DFT results

We ran HSE06 hybrid DFT on the (101) surface of Sc2Cu2Sn [P4/mbm] (9.3 Å film) and found that its theoretical electronic band gap is 0.00 eV.
When a (001)-oriented surface of Fe2CoPt3 [#10] (13.0 Å thick film) is calculated with r2SCAN meta-GGA, the density of electronic states g(E) within roughly 0.2 eV on either side of the Fermi level is 0.720 states/eV per atom, the spin polarization P close to the Fermi level is -59.25 % and the largest local magnetic moment (spin contribution) is 3.433 μB.
When SnWMoSe6 [#8] is calculated with r²SCAN+D3(BJ), the ΔHf is -0.40 eV per atom.
We ran HSE06 hybrid DFT on tristrontium silicate [#130] and found that its length of lattice vector a is 7.036 Å and its c-axis length is 10.74 Å. As measured, it has a = 6.952, c = 10.76 Å (diffraction).
When Cu2SiO3 [#36] is calculated with LAK (remark: doubtful: it includes the strain energy of another functional's geometry), the ΔHf is -1.75 eV per atom.
When ordered Mg1.75Cd0.25Rh [#12] (near configuration) is calculated with DFT-LDA, the density of electronic states g(E) within roughly 0.4 eV on either side of the Fermi level is 0.398 states/eV per atom.
When 1T-hafnium disulfide [#164] is calculated with HISS, the theoretical widest gap in the density of states around EF is 2.197 eV and the theoretical E_gap (HOMO-LUMO) is 2.197 eV. As measured, it has a band gap of 1.96 eV.
When substitutional Ti on the vanadium site (Ti_V) (next to 3 F and 3 O) in V4O3F5 [#44] (1 of 12 replaced) is calculated with HISS (remark: doubtful: the cells may be in different spin or electronic states, so their differences needn't come from the stated change), the theoretical widest gap in the density of states around EF is 1.577 eV, the theoretical E_gap (HOMO-LUMO) is 1.577 eV and the largest local magnetic moment (spin contribution) is 2.403 μB.